Computed values

Within PBEsol+SOC, Cs2KMoBr6 (Fm-3m, no. 225) (at the lattice parameters of Cs2KMoCl6) is found to have a maximum local spin moment of 2.349 μB and a magnitude of the largest atomic orbital magnetic moment of 0.017 μB.
Within DFT-HSE06, Ca2Fe2OS2F2 (I4/mmm, no. 139) is found to have a maximum local spin moment of 3.467 μB.
Within r2SCAN+rVV10, CuV2O6 (P-1, no. 2) (uniaxial strain ∥ [001]: +1%, transverse dimensions constant) is found to have a maximum local spin moment of 0.679 μB. In experiments on CuV2O6 (P-1), the ordered moment is 0.72 μB (for Cu, assuming one of two possible magnetic structures, extrapolated to 0 K, by neutron diffraction, on a powder).
wolframite-type NiMoO4 (P2/c) (+2.4% uniaxial strain along [100]) was studied in PBEsol+SOC (remark: not the ground state), where its maximum local spin moment equals 1.520 μB and its magnitude of the largest atomic orbital magnetic moment equals 0.160 μB. As measured, unstrained NiMoO4 (C2/m) has an ordered moment of 1.45 μB (for Ni, 1.5 K, neutron powder diffraction).
Within DFT (LDA), Cu2FeSiS4 (I-42m, no. 121) (remark: not the ground state) is found to have a maximum local spin moment of 3.096 μB. As measured, Cu2FeSiS4 (Pmn21) has an ordered moment of 2.9 μB (for Fe, 2 K, neutron powder diffraction).
GdAgTe2 (P-421m) was studied in MS0, where its maximum local spin moment equals 6.861 μB.
Within DD-r2SCANH, CrSbF6 (R-3, no. 148) (sheared by +3% between the [1-100] and [0001] axes) is found to have a maximum local spin moment of 2.614 μB.
Within DFT-r2SCAN, Ba2HoSbO6 (Fm-3m, no. 225) (remark: not the ground state) is found to have a maximum local spin moment of 3.911 μB.
Within DFT-HSE06, NiZrO3 (R-3) (+0.5% biaxial strain in the (10-10) plane) is found to have a maximum local spin moment of 1.758 μB, an energy difference ΔE with respect to the unstrained lattice of 0.447 meV/atom and a ⟨σ_∥⟩ (tension positive) of 1.258 GPa.
1T-MnO2 (P-3m1, no. 164) was studied in LAK, where its maximum local spin moment equals 2.944 μB. As measured, MnO2 (rutile, P42/mnm) has an ordered moment of 2.34 μB (for Mn, neutron scattering).
KLa2FeO6 (R-3) was studied in PBEsol+SOC, where its maximum local spin moment equals 2.326 μB and its magnitude of the largest atomic orbital magnetic moment equals 0.007 μB.
BaIrSiO6 (P312, no. 149) was studied in LAK, where its maximum local spin moment equals 1.698 μB.
Within DFT-HSE06, SrCuF4 (I4/mcm, no. 140) is found to have a maximum local spin moment of 0.824 μB.
MnBeZn2O4 (I-42m, no. 121) was studied in MS1, where its maximum local spin moment equals 4.447 μB.
EuPdGe3 (I4mm, no. 107) was studied in DFT-PBEsol, where its maximum local spin moment equals 6.755 μB.
Within optB88-vdW, Mg3VO4 (P2/c, no. 13) is found to have a maximum local spin moment of 2.311 μB.